First-principles data

AM05 run on NaMgP (F-43m), on the lattice of NaMgAs finished: calculated band gap = 1.13 eV
WC run on Ti5Rh (P4/mmm, no. 123) finished: D(E) averaged from about 0.2 eV below to about 0.2 eV above EF = 1.294 states/eV per atom
PET-OMAD-S (machine-learned potential) run on SrSc2Se4 (Fd-3m) (remark: without LO-TO splitting) finished: highest Γ-point phonon frequency = 260 1/cm
r2SCAN run on SrMgSi (Pnma, no. 62) finished: mean atomic volume = 25.3 Å³ per atom
optPBE-vdW run on InGa4PSb4 (R3m) finished: ΔEf = -0.12 eV per atom
HSE06 run on Ta2W3Mn (R-3m, no. 166) (remark: doubtful) finished: VRH shear modulus G = 89.60 GPa, Young's modulus (Voigt–Reuss–Hill average) = 238.8 GPa, elastic stiffness constant C11 = 411.6 GPa, elastic stiffness constant C12 = 200.8 GPa, elastic stiffness constant C13 = 145.2 GPa, elastic stiffness constant C33 = 350.7 GPa
HSE06 run on MgAuPdZn (F-43m, no. 216) finished: D(E) averaged from about 0.2 eV below to about 0.2 eV above EF = 0.266 states/eV per atom, average Fermi velocity = 13.03 10⁵ m/s
r2SCAN+SOC run on W2Ru3Ag3 (Amm2) finished: D(E) averaged from about 0.2 eV below to about 0.2 eV above EF = 0.578 states/eV per atom
mBEEF run on CaF2-type NiSi2 finished: mean atomic volume = 12.8 Å³ per atom [measured: volume 13.17 Å³/atom (diffraction)]
r2SCAN run on Cd3Zn4Se7 (R3m, no. 160) (remark: without LO-TO splitting) finished: highest Γ-point phonon frequency = 239 1/cm
HSE06 run on Ga7P3As2Sb2 (R3m, no. 160) finished: calculated band gap = 0.26 eV
HSE06 run on Cu3In4 (Cmmm, no. 65) finished: calculated band gap = 0.00 eV
rVV10 run on BCl (P42/nmc) finished: mean atomic volume = 20.9 Å³ per atom [measured: volume 22.29 Å³/atom (diffraction)]
r2SCAN run on ordered CdSe0.125Te0.875 (P-42m, no. 111) (remark: without LO-TO splitting) finished: highest Γ-point phonon frequency = 171 1/cm
r2SCAN run on TiFeCuIn (F-43m) (remark: not the ground state; doubtful) finished: calculated band gap = 0.00 eV
LDA run on Ti3Pt (Pm-3n, no. 223), (111) biaxial strain, ε = +1% finished: mean atomic volume = 15.2 Å³ per atom [measured: unstrained Ti3Pt (Pm-3n): volume 15.91 Å³/atom (diffraction)]